DFT results

PBE run on BeSO4 (beryllium sulfate) [F-43m] finished: calculated minimum direct band gap = 6.114 eV
LDA (VWN) run on PbSi3C4 [Pmm2], in the unit cell of SnSi3C4 finished: calculated minimum direct band gap = 1.215 eV
HSE06@PBE run on GaInO3 [R3c], +3% biaxial (0001) strain at constant perpendicular cell length finished: calculated minimum direct band gap = 2.810 eV; vs experimental value: unstrained GaInO3 (β-Ga2O3 type, C2/m): band gap = 3.3 eV (approximate)
HSE06@PBE run on Au2ZnSiS4 [I-42m], at 2 GPa finished: calculated minimum direct band gap = 1.375 eV
HSE06@PBE run on ZnMgNa2As2 [P-4m2], under biaxial strain of -1% in the (001) plane finished: calculated minimum direct band gap = 1.336 eV
SCAN run on AlGa2ScS6 [R3] finished: calculated minimum direct band gap = 2.051 eV
r2SCAN run on monoclinic hafnium oxide [P21/c], under biaxial strain of +0.5% in the (010) plane finished: calculated minimum direct band gap = 4.614 eV; vs experimental value: unstrained HfO2 (monoclinic, P21/c): smallest direct gap = 5.61 eV (powder, 300 K, diffuse reflectance)
PBEsol run on BiSi2NbO8 [I-4m2], uniaxially strained by +2.25% along [001] finished: calculated minimum direct band gap = 0.840 eV
HSEsol run on SnO2 (tin dioxide) [P63mc] finished: calculated minimum direct band gap = 3.079 eV; vs experimental value: SnO2 (tetragonal, P42/mnm): band gap = 3.6 eV
HSE06@PBE run on β-sodium disulfide [P63/mmc], at 6 GPa finished: calculated minimum direct band gap = 2.451 eV
rSCAN run on GaS (gallium(II) sulfide) [I4/mcm] (remark: doubtful: the gap is so narrow that the bands may be crossed or inverted) finished: calculated minimum direct band gap = 0.095 eV; vs experimental value: GaS (P63/mmc): smallest direct gap = 2.92 eV (modulated reflectance at room temperature)
HSE06 run on In4As3Sb [Cm], +2% biaxial strain in the (001) plane (remark: doubtful: the gap is so narrow that the bands may be crossed or inverted) finished: calculated minimum direct band gap = 0.098 eV